Simulation summary

Rb<sub>2</sub>GeTeO<sub>6</sub> in Imma, No. 74 | HSE06 hybrid DFT | computed bandgap energy: 1.71 eV
Ti<sub>3</sub>NbC<sub>4</sub> in R-3m, No. 166 | r2SCAN meta-GGA | crystal density: 5.66 g/cm³ | energy above the convex hull of competing phases: 13 meV atom⁻¹ | cohesive energy (E<sub>coh</sub>): 7.27 eV/atom | density of states at the Fermi energy: 0.24 per eV per atom
(01-12) zinc fluorogermanate surface in R-3, No. 148 | r2SCAN meta-GGA | E<sub>surf</sub>: 0.41 J m-2
(0001) FeNb<sub>3</sub>Se<sub>6</sub> surface in P6<sub>3</sub>22, No. 182 | r2SCAN meta-GGA | H adsorption energy (r2SCAN): -0.06 eV | DFT-r2SCAN OH adsorption energy: -0.936 eV | r2SCAN adsorption energy of H relative to that of OH: 0.88 eV
Pb<sub>2</sub>TeO<sub>5</sub> in C2/c, No. 15 | r²SCAN+rVV10 | formation energy per atom: -1.32 eV/atom
Zr<sub>2</sub>Ni<sub>2</sub>Si<sub>3</sub> in Cmcm, No. 63 | r2SCAN meta-GGA | crystal density: 6.22 g/cm³ | energy above the convex hull of competing phases: 48 meV atom⁻¹ | cohesive energy (E<sub>coh</sub>): 5.79 eV/atom | density of states at the Fermi energy: 0.36 per eV per atom
CaMg<sub>2</sub>Pt in Cmcm, No. 63 | r2SCAN meta-GGA | bulk modulus: 53 GPa
neodymium hafnium oxide in Fd-3m, No. 227 | HSE06 hybrid DFT (remark: 4f levels left out) | computed minimum vertical gap between the valence and conduction bands: 5.50 eV | computed energy gap including spin-orbit interaction: 5.41 eV; vs measured: band gap = 5.0 eV (single crystal, ultraviolet absorption)
Sr<sub>7</sub>YAl<sub>16</sub>Si<sub>16</sub>O<sub>64</sub> in P-3, No. 147 | r2SCAN meta-GGA (remark: the magnetic order is undecided) | largest site-resolved magnetic moment: 0.32 μB | magnetization: 0.01 T | abs(P(E<sub>F</sub>)): 71 %
chalcopyrite BeSnAs2 in I-42d | HSE06 hybrid DFT | magnetic moment per atom: 0.00 μB/atom
La4Sb2O in I4/mmm, (112) surface | r²SCAN+rVV10 | E<sub>surf</sub>: 0.85 J m-2
HfBeBi in P4/nmm, No. 129 | r²SCAN+rVV10 | volume per atom: 21.2 Å³/atom
LiCuTe in P4/nmm | r²SCAN+rVV10 | volume per atom: 18.8 Å³/atom
Ca<sub>8</sub>Ti<sub>15</sub>SiO<sub>40</sub> in Cm, No. 8 | r²SCANh | formation energy per atom: -3.39 eV/atom
TaVC in P21/m, (201) surface | r2SCAN meta-GGA | E<sub>surf</sub>: 2.58 J m-2
rock-salt NbC in Fm-3m, (100) surface | r²SCAN+rVV10 | E<sub>surf</sub>: 1.87 J m-2; vs measured: NbC (Fm-3m): mean surface energy = 2.35 J/m²
Ag<sub>2</sub>CuAsO<sub>4</sub> in P1, No. 1 | r2SCAN meta-GGA | crystal density: 6.44 g/cm³ | energy above the convex hull of competing phases: 70 meV atom⁻¹ | cohesive energy (E<sub>coh</sub>): 3.72 eV/atom
ScMnPt<sub>2</sub> in P4/mmm, No. 123, neutral Mn vacancy (V<sub>Mn</sub>) | r2SCAN meta-GGA | net moment change per monovacancy (ΔM<sub>vac</sub>): 4.56 μB
Sb<sub>10</sub>Se<sub>3</sub> in R-3m, No. 166 | r²SCAN+rVV10 | computed bandgap energy: 0.00 eV
(311) Ca<sub>3</sub>Zr<sub>2</sub>O<sub>7</sub> surface in Cmcm, No. 63 | r2SCAN meta-GGA | E<sub>surf</sub>: 1.27 J m-2
Fe6CoSi in P4/mmm | r²SCAN+rVV10 | formation energy per atom: -0.16 eV/atom
Ti<sub>3</sub>SnO<sub>8</sub> in Cmmm, No. 65 | r2SCAN meta-GGA | formation energy per atom: -2.93 eV/atom
potassium magnesium trichloride in Pnma, No. 62 | r²SCAN+rVV10 | hole polaron level above the VBM: 2.69 eV | self-trapping energy for holes: 0.83 eV
Rb<sub>2</sub>LiAsO<sub>4</sub> in Cmc2<sub>1</sub>, No. 36 | r2SCAN meta-GGA | crystal density: 3.93 g/cm³ | energy above the convex hull of competing phases: -8 meV atom⁻¹ | cohesive energy (E<sub>coh</sub>): 4.11 eV/atom
RbAlS<sub>3</sub> in Cc, No. 9 | HSE06 hybrid DFT | computed bandgap energy: 3.59 eV
(001) BaCu<sub>6</sub>As<sub>2</sub> surface in P4/mmm, No. 123, different surface termination | DFT (PBEsol) | E<sub>surf</sub>: 0.92 J m-2
SrCoB in P4/nmm | r2SCAN meta-GGA | rigidity modulus: 31 GPa | Young's modulus: 78 GPa
wurtzite zinc telluride in P6<sub>3</sub>mc, No. 186 | r²SCAN+rVV10 | volume per atom: 28.2 Å³/atom; vs measured: volume = 27.59 Å³/atom (diffraction)
(010) ZnNiGe<sub>2</sub>O<sub>6</sub> surface in C2/c, No. 15, slab: large | the study of adsorption in HSE06 (starting from r²SCAN's structures) | E<sub>ads</sub>(O) from HSE06: 4.34 eV
Nd2Ir2O7 in Fd-3m | r2SCAN meta-GGA | crystal density: 9.28 g/cm³
In<sub>3</sub>AlN<sub>4</sub> in Cm, No. 8 | r2SCAN meta-GGA | crystal density: 6.26 g/cm³ | energy above the convex hull of competing phases: 69 meV atom⁻¹ | cohesive energy (E<sub>coh</sub>): 4.16 eV/atom
Bi8CoV7O32 in P1 | HSE06 hybrid DFT | computed bandgap energy: 1.68 eV